At the DFT-PBEsol level, CrMoN2 (P-3m1) (uniaxial strain ε = +1.5% along [1-100]) shows a V/N of 8.9 A^3/atom.
According to DFT (LDA), ordered Bi2S0.5Se0.5Te2 (C2/m) (under an applied pressure of 8 GPa) has a V/N of 27.4 A^3/atom.
According to PET-OMat-S (machine-learned potential), smithsonite (ZnCO3) (R-3c) (-3% biaxial strain in the (10-10) plane) has a V/N of 9.5 A^3/atom. In experiments on unstrained ZnCO3 (R-3c), the volume is 9.39 Å³/atom (diffraction).
According to rVV10, GeIn3SbSe7 (P3m1) has a V/N of 26.5 A^3/atom.
According to DFT (LDA), Fe2CoNiB2 (Fmm2) (biaxial ε∥ = +1.5%, (001) plane) has a V/N of 8.4 A^3/atom.
According to DFT-PBE, ordered CdSe0.2Te0.8 (R3m) (biaxial ε∥ = -1.6%, (0001) plane) has a V/N of 34.6 A^3/atom.
At the DFT-r2SCAN level, ordered Nb0.5Ta2.5ZrSi2 (Cmm2) shows a V/N of 16.8 A^3/atom.
According to DFT-PBE, FeAg (R-3m) (biaxial ε∥ = -0.8%, (10-10) plane) has a V/N of 15.0 A^3/atom.
According to DFT-PBEsol, LaLuAl2O6 (P-3m1) (under an applied pressure of 5 GPa) has a V/N of 11.8 A^3/atom.
According to DFT-r2SCAN, SrSi6N8 (Imm2) (uniaxial strain ε = -1.5% along [001]) has a V/N of 11.6 A^3/atom. In experiments on unstrained SrSi6N8 (Imm2), the volume is 11.64 Å³/atom (diffraction).
At the DFT-PBEsol level, CdO (P42/mnm) shows a V/N of 17.1 A^3/atom. Measurements on CdO (Fm-3m) find a volume of 12.95 Å³/atom (diffraction).
According to DFT-r2SCAN, Hf3N2O3 (Cmcm) (uniaxial strain ε = +2.25% along [001]) has a V/N of 14.0 A^3/atom.
At the DFT-PBEsol level, ordered Zr0.8Hf0.2S2 (Immm) shows a V/N of 19.7 A^3/atom.
According to PET-OMat-S (machine-learned potential), NiPt (P-6m2) (uniaxial strain ε = +2.4% along [0001]) has a V/N of 13.7 A^3/atom.
According to PBE+U, Ba3PtCrO6 (C2/c) has a V/N of 16.2 A^3/atom.
At the DFT-PBE level, TiMoN2 (P-6m2) shows a V/N of 9.9 A^3/atom.